DFT results

Cs2KCo3Se6 in C2/m, +2.4% biaxial strain in the (100) plane, other dimensions held
functional: GLLB-SC
theoretical band gap: 1.04 eV

HfNb5C3N3 in P3m1
functional: HSE03+SOC
theoretical band gap: 0.00 eV

ZnHfN$_2$ in R$\bar{3}$m
functional: HSE06
theoretical band gap: 2.25 eV

silver aluminum telluride (AgAlTe$_2$) in P$\bar{4}$m2
functional: B1WC
theoretical band gap: 1.47 eV
lab value: AgAlTe2 (I-42d): band gap 2.35 eV